HSE run on Y₂SSe₂ (Immm), +1.5% equibiaxial strain in (100) finished: computed bandgap = 1.95 eV
HSE run on InS (Pnnm), -1% biaxial strain in the (100) plane finished: computed bandgap = 2.38 eV; vs lab value: unstrained InS (β, orthorhombic, Pnnm): band gap = 2.07 eV (indirect)
DFT-LDA run on Ga3AlN2As2 (Cm), on the lattice of Ga3AlN2P2 finished: computed bandgap = 0.00 eV
EV93 run on FrRbTiCl₆ (F-43m) (remark: doubtful) finished: hole effective mass (harmonic mean over directions) = 2.391 m₀
HSE run on HfOsP (P-62m) finished: computed bandgap = 0.00 eV; vs lab value: band gap = 0 eV (a metal, no gap)
AM05 run on SrCu₅ (F-43m) (remark: doubtful: it includes the strain energy of another functional's geometry) finished: formation energy from the elements = 0.11 eV atom⁻¹
optB88-vdW run on Pb₂TeI₂ (R-3m) finished: lowest zone-center optical phonon frequency (negative if imaginary) = 37.43 1/cm
r²SCAN run on CsLiGeF₆ (P312), -3% equibiaxial strain in (0001) finished: computed bandgap = 7.22 eV